DFT results

crystal & space group & system & theory & remark & volume per atom [Å3/atom] & experiment \\
\hline
AlSc6YN8 & C2/m & +1.6% axial strain in the [001] direction & PET-OMAD-S (machine-learned potential) & - & 11 & - \\
PdPtTi2Si2 & Pmn21 & +1.2% axial strain in the [001] direction & DFT-r2SCAN & - & 15 & - \\
V2NbTa3N6 & P321 & (0001) plane strained biaxially by -0.8% & DFT-PBE & - & 11 & - \\
GaInN2 & P-4m2 & - & rSCAN & - & 13 & - \\
W2NiLi2O8 & P-1 & - & DFT-PBEsol & - & 10 & volume 10.34 Å³/atom (diffraction) \\
Ge3Sn & Fm-3m & - & PW91 & - & 21 & - \\
CrTiC2 & R-3m & - & DFT (LDA) & doubtful & 9 & - \\
Hf2BO & R-3m & - & DFT (LDA) & - & 12 & - \\
bcc iron & - & - & DFT-r2SCAN & - & 12 & volume 11.78 Å³/atom (diffraction) \\
Au4NiIn2Sn & Pmm2 & - & PET-OMat-S (machine-learned potential) & - & 20 & - \\
PbSi3C2Ge2 & Cmm2 & at 5 GPa & DFT-PBEsol & - & 16 & - \\
PdCuNiSn & F-43m & - & PET-OMat-S (machine-learned potential) & - & 15 & - \\
Ti2ZrSr3O9 & P4/mmm & (110) plane strained biaxially by +1% & DFT-r2SCAN & - & 13 & - \\
AlSc2N3 & P-3m1 & - & DFT-PBEsol & - & 10 & - \\
Si5Ge3Sn2 & R3m & (0001) plane strained biaxially by -0.75% & DFT-PBE & - & 24 & - \\
K4PbI6 & Pbam & +3% uniaxial strain along [001] & DFT (LDA) & - & 38 & - \\